{"compound": "ZrTi3S8", "space_group": "R-3m", "method": "r²SCANh", "remark": "doubtful: it includes the strain energy of another functional's geometry", "mixing energy relative to TiS2 and ZrS2 in the Fd-3m structure [meV/atom]": 10.16}
{"compound": "CsZn4P3", "space_group": "No. 123", "lab value": "a = 4.085, c = 10.333 Å (200 K, diffraction)", "method": "DFT (r2SCAN)", "cell parameter a [Å]": 4.058, "unit-cell parameter c [Å]": 10.43, "ρ [g/cm^3]": 4.715, "mean nearest-neighbour (NN) spacing [Å]": 2.581, "shortest Zn–neighbor distance in the first coordination shell [Å]": 2.393, "longest Zn bond length in the first coordination shell [Å]": 2.566}
{"compound": "Y2SeH4", "space_group": "No. 166", "system": "on the lattice of Y2SH4", "method": "MACE-MPA-0 (machine-learned potential)", "remark": "without LO-TO splitting", "highest phonon wavenumber at q = 0 (without LO–TO splitting) [cm⁻¹]": 1226}
{"compound": "Hf3PtS7Te", "space_group": "No. 160", "method": "DFT-PBEsol", "elastic stiffness constant C33 [GPa]": 92.20, "elastic stiffness constant C44 [GPa]": 24.64, "ν_VRH": 0.254, "polycrystalline P-wave velocity [km s⁻¹]": 3.453, "polycrystalline transverse sound velocity [km s⁻¹]": 1.983, "elastic Debye temperature θD [K]": 233.3}
{"compound": "Hf2TiN", "space_group": "No. 65", "method": "DFT (r2SCAN)", "volume per atom [Å3/atom]": 16.4}
{"compound": "SrCa2Cd", "space_group": "No. 99", "method": "BLYP", "ρ0λ along c [10⁻¹⁶ Ω m²]": 18.56}
{"compound": "ZnAlGaSe3Te", "space_group": "P1", "method": "DFT (r2SCAN)", "low-frequency dielectric constant": 9.5}
{"compound": "LaRh2Si2N", "space_group": "I4/mmm", "method": "DFT-PBEsol", "remark": "without LO-TO splitting", "highest phonon wavenumber at q = 0 (without LO–TO splitting) [cm⁻¹]": 976}
{"compound": "SrLaAgSn", "space_group": "F-43m", "method": "DFT-PBEsol", "remark": "without LO-TO splitting", "highest phonon wavenumber at q = 0 (without LO–TO splitting) [cm⁻¹]": 128}
{"compound": "YAu2Si2", "space_group": "No. 139", "method": "DFT-PBEsol", "ρab (phonon-limited, 300 K) [μΩ·cm]": 17.51, "phonon-limited electrical resistivity ρc at room temperature [μΩ·cm]": 15.90, "electron-phonon coupling constant λ": 0.359, "electronic mean free path at room temperature [nm]": 10.38}
{"compound": "BaSnO3", "space_group": "C2/m", "lab value": "BaSnO3 (cubic perovskite, Pm-3m): static permittivity = 18", "method": "DFT (r2SCAN)", "low-frequency dielectric constant": 13.1}
{"compound": "CuGaSe2", "space_group": "P42/m", "lab value": "CuGaSe2 (chalcopyrite, I-42d): bulk modulus = 71 GPa", "method": "DFT-PBEsol", "bulk modulus B [GPa]": 11}
{"compound": "Pt2Mo-type VNi2", "space_group": "Immm", "system": "-0.8% biaxial strain in the (010) plane", "method": "DFT-PBEsol", "remark": "without LO-TO splitting", "highest phonon wavenumber at q = 0 (without LO–TO splitting) [cm⁻¹]": 281}
{"compound": "Ge3P4", "space_group": "No. 215", "system": "on the lattice of Si3P4", "method": "DFT (r2SCAN)", "remark": "doubtful: the gap is so narrow that the bands may be crossed or inverted", "calculated min. direct gap [eV]": 0.205}
{"compound": "Ni3Pb", "space_group": "P63/mmc", "method": "MACE-MPA-0 (machine-learned potential)", "elastic stiffness constant C44 [GPa]": 54.73, "ν_VRH": 0.330, "polycrystalline P-wave velocity [km s⁻¹]": 3.903, "polycrystalline transverse sound velocity [km s⁻¹]": 1.964, "elastic Debye temperature θD [K]": 272.6}
{"compound": "MgZrIrTl", "space_group": "F-43m", "method": "DFT (r2SCAN)", "ρ [g/cm^3]": 11.62, "mean nearest-neighbour (NN) spacing [Å]": 2.875, "cell parameter a [Å]": 6.640, "mean distance between the thallium site and the 8 closest atoms [Å]": 2.875}
{"compound": "L12 Fe3Ga", "space_group": "No. 221", "system": "+1% biaxial strain in the (001) plane", "method": "DFT-PBEsol", "net spin moment [μB/atom]": 1.71}
{"compound": "CuAlI4", "space_group": "No. 82", "method": "N12", "remark": "doubtful: it relaxed to a cell whose proportions differ from the given one's by over 8%", "hole effective mass (harmonic mean over directions) [mₑ]": 2.033}
{"compound": "ordered Si0.375Ge0.625", "space_group": "No. 38", "method": "hybrid DFT (HSE06)", "calculated min. direct gap [eV]": 1.019}
{"compound": "KLiO", "space_group": "No. 129", "method": "DFT (LDA)", "remark": "without LO-TO splitting", "highest phonon wavenumber at q = 0 (without LO–TO splitting) [cm⁻¹]": 562}
{"compound": "TiPt6Pd", "space_group": "No. 123", "system": "at 5 GPa", "method": "r²SCAN+SOC", "D(E) averaged from about 0.2 eV below to about 0.2 eV above EF [states/eV per atom]": 0.875}
{"compound": "Co3Al2Ge2", "space_group": "Immm", "method": "HLE17", "D(E) averaged from about 0.2 eV below to about 0.2 eV above EF [states/eV per atom]": 0.510}
{"compound": "SrRhCl6", "space_group": "R-3m", "method": "DFT (r2SCAN)", "remark": "doubtful: it relaxed to a cell whose proportions differ from the given one's by over 8%", "D(E) averaged from about 0.2 eV below to about 0.2 eV above EF [states/eV per atom]": 0.509, "near-EF spin polarization [%]": -96.02, "elastic stiffness constant C11 [GPa]": 13.07, "elastic stiffness constant C12 [GPa]": 14.45, "elastic stiffness constant C13 [GPa]": 30.09, "elastic stiffness constant C33 [GPa]": 82.06}
{"compound": "ScPd2Ag", "space_group": "No. 123", "system": "on the lattice of ScPd2Cu", "method": "PET-OMat-S (machine-learned potential)", "remark": "without LO-TO splitting", "highest phonon wavenumber at q = 0 (without LO–TO splitting) [cm⁻¹]": 243}